{"compound": "NaSbS2", "space_group": "Cc", "method": "r2SCAN, averaged at 300 K", "mean hole effective mass m_h* [m₀]": 0.66}
{"compound": "Hg2PdF4", "space_group": "Immm", "method": "r2SCAN+rVV10", "min. optical phonon freq. [1/cm]": 47, "highest Γ-point phonon frequency including LO–TO splitting [1/cm]": 527, "summed width of the hyperbolic frequency windows [1/cm]": 172, "ω_min of the polar optical modes [1/cm]": 63}
{"compound": "Lu2TeO6", "space_group": "P4_2/mnm", "method": "HSE06 hybrid DFT", "E_form [eV atom⁻¹]": -2.5}
{"compound": "Sr4Ti5P2O9", "space_group": "P4/mbm", "system": "no spin", "method": "r2SCAN meta-GGA", "computed VBM–CBM gap [eV]": 0.0}
{"compound": "RbHSe", "space_group": "P6_3mc", "method": "r2SCAN meta-GGA", "E_form [eV atom⁻¹]": -0.8}
{"compound": "Nb7B6C3", "space_group": "Cmmm", "method": "r2SCAN meta-GGA", "net magnetization [μB per atom]": 0.0}
{"compound": "Na2Ca(CO3)2", "space_group": "P1", "method": "r2SCAN meta-GGA", "remark": "without LO-TO splitting", "ω_max(Γ) [1/cm]": 1471}
{"compound": "Mg2TaN3", "space_group": "C2/m", "method": "DD-RSH-CAM with spin-orbit coupling", "computed VBM–CBM gap [eV]": 2.4}
{"compound": "Li2CaSiO4", "space_group": "Pmn2_1", "method": "r2SCAN meta-GGA", "E_form [eV atom⁻¹]": -2.9}
{"compound": "Heusler Co2MnSi", "space_group": "Fm-3m", "method": "r2SCAN meta-GGA", "mass density [g/cm³]": 7.66, "E_compound − E_competing phases [meV atom⁻¹]": -122, "cohesive energy [eV atom⁻¹]": 4.83, "DOS at the Fermi level [per eV per atom]": 0.28}
{"compound": "CsUO3Cl", "space_group": "C2/m", "method": "r2SCAN meta-GGA", "E_form [eV atom⁻¹]": -2.8}
{"compound": "MoO3", "space_group": "R3c", "method": "r2SCAN+rVV10", "volume per atom [A^3/atom]": 13, "experiment": "MoO3 (Pnma): volume = 12.69 Å³/atom (diffraction)"}
{"compound": "Cu3TaTe2Se2", "space_group": "Cmm2", "method": "r2SCAN meta-GGA", "volume per atom [A^3/atom]": 25}
{"compound": "Ca2BN2", "space_group": "I4/mmm", "method": "r2SCAN meta-GGA", "net magnetization [μB per atom]": 0.1}
{"compound": "KAlSn", "space_group": "P6_3/mmc", "system": "temperature: 300, grain: 50", "method": "Boltzmann equation in PET-MAD, on a structure that the potential relaxed and DFT didn't", "ratio of coherences' conductivity κ_C to total lattice thermal conductivity at 300 K (Boltzmann equation, machine-learned force field) [%]": 1, "relative contribution of four-phonon processes to the scattering of heat-carrying modes at 300 K, from the Boltzmann transport equation with a machine-learned potential [%]": 20, "phonon MFP at 50% of cumulative κ_L at 300 K from the Boltzmann transport equation with an MLIP [nm]": 35.1, "mean phonon thermal conductivity κ_ph at 300 K and 50 nm grain size from the Boltzmann transport equation with a machine-learned interatomic potential [W/m-K]": 2.56}
{"compound": "LaCdIn", "space_group": "P6_3mc", "method": "DFT (PBEsol)", "phonon contribution to the resistivity at T = 300 K along the best-conducting axis [μΩ·cm]": 28.88, "ρ_max/ρ_min over crystal directions": 3.25, "ρ_ph(77 K) from Ziman's resistivity formula [μΩ·cm]": 7.58, "temperature coefficient of the phonon-limited resistivity at 300 K [% per K]": 0.35, "Drude transport lifetime τ_tr at T = 300 K [fs]": 56.3, "DFT-PBEsol intraband plasma frequency [eV]": 1.52}
{"compound": "BaBeGeO4", "space_group": "Cm", "method": "HSE06 hybrid DFT", "computed E_g (direct) [eV]": 5.88}
{"compound": "LaTaO4", "space_group": "Pbcm", "method": "HSE06 hybrid DFT", "computed VBM–CBM gap [eV]": 4.1}
{"compound": "NaCu2NbS4", "space_group": "P-42m", "method": "r2SCAN+rVV10", "minimum optical phonon frequency at q = 0 [1/cm]": 73, "highest Γ-point phonon frequency including LO–TO splitting [1/cm]": 446}
{"compound": "Sr2Hg", "space_group": "I4/mmm", "method": "linear response in PBEsol", "electron-phonon coupling constant λ": 0.26}
{"compound": "CsKNa", "space_group": "P4/nmm", "method": "r2SCAN+rVV10", "E_form [eV atom⁻¹]": 0.0}
{"compound": "TiCuSb", "space_group": "P6_3/mmc", "method": "r2SCAN meta-GGA", "net magnetization [μB per atom]": 0.3}
{"compound": "LiCuHfSe3", "space_group": "Cmc2_1", "system": "gap: HSE06, wavelength: 589, thickness: 500", "method": "PBE with independent particles and HSE06's gap, where absorption reaches 1 per μm", "optical absorption edge taken at α = 1 μm⁻¹ [eV]": 1.31}
{"compound": "NaCl-type KH", "method": "DD-RSH-CAM", "computed VBM–CBM gap [eV]": 6.5}